First-principles data

At the DFT (PBE) level, a (11-20)-oriented Mg2PCl surface (P-6m2, No. 187) (thickness t = 9.0 Å) (remark: doubtful: it includes the strain energy of another functional's geometry) shows a surface energy of 0.2 J/m².

According to AM05, a (001)-oriented B32 sodium thallide surface (thickness t = 11.2 Å) has a computed band gap of 0.0 eV.

According to DFT (PBEsol), a (110)-oriented ScYN2 surface (P4/mmm, No. 123) (thickness t = 4.7 Å) has an electron affinity of 2.6 eV.

At the DFT (PBE) level, a substitutional gallium impurity at the titanium site in vacancy-ordered double perovskite rubidium hexachlorotitanate (1/4 substitution) shows a substitution energy of 4.6 eV.

At the DFT (PBE) level, a (100) film of InAu3 (thickness ~7 Å, Cd replacing the outermost Au atoms) shows a computed band gap of 0.0 eV.

At the DFT (PBEsol) level, a neutral vacancy on the silicon sublattice (next to 1 Mo, 1 Nb, 5 Si and 3 W) in MoWNbSi6 (Fmm2, No. 42) (periodic cell with 27 atoms) shows a mean outward shift of the defect site's first shell of neighbours of -0.002 Å and a largest shift of a host atom of 0.128 Å.

At the MS2 level, a sheet of hafnium disulfide (HfS2) (P63/mmc, No. 194) (4-layer slab) shows an ionization potential of 6.5 eV.

At the DFT (PBE) level, neutral zirconium on the aluminum site in AlZrB4 (Pmmm, No. 47) (24-atom supercell, referenced to the pure elements) shows a formation energy of -2.9 eV.

At the DFT (PBEsol) level, AlGa5P2NAs3 (Pm, No. 6) shows a mean distance from P to its 4 nearest neighbours of 2.362 Å and a mean distance from N to its 4 nearest neighbours of 2.096 Å.

According to rigid-ion Morse (force field), Mg3ZnGe4O12 (C2) has a volume of 11 Å³ per atom.

At the DFT (PBEsol) level, Ni substituting for Cu (site 5 of 6) in Co4Cu3 (P3m1) (5.56% Ni) shows a density of states within about 0.4 eV of the Fermi level of 0.828 states/eV per atom, a spin polarisation near the Fermi level of -50.32 %, a net spin moment of the cell of 37.62 μB and a largest spin moment on one atom of 1.629 μB.

At the DFT (PBEsol) level, neutral selenium on the tellurium site in ordered ZrSSe0.5Te0.5 (P3m1, No. 156) (periodic cell with 24 atoms) shows a density of states within about 0.4 eV of the Fermi level of 0.450 states/eV per atom.

When TiO2 (P42/mnm) is measured, the volume is 10.39 Å³/atom (300 K, diffraction). According to DFT-LDA, titanium dioxide-II has a volume of 10 Å³ per atom.

At the r2SCAN meta-GGA level, neutral phosphorus on the niobium site (site 7 of 8) in ordered NbAs0.375P0.625 (Cm, No. 8) (32-atom supercell, referenced to the pure elements) shows a formation energy of 4.6 eV.

According to DFT (PBEsol), a neutral vacancy on the tellurium sublattice in a sheet of Hf3S2Se2Te2 (27-atom supercell, referenced to the pure elements) has a formation energy of 2.3 eV.

According to DFT (PBE), a (110) film of Ru2TiTa (thickness ~9 Å, Al replacing the outermost Ru atoms) has a mean distance to the nearest neighbour of 2.678 Å, a height between the outermost atoms of 7.416 Å and a distance from a replaced site to the nearest atom of the rest of the film of 2.736 Å.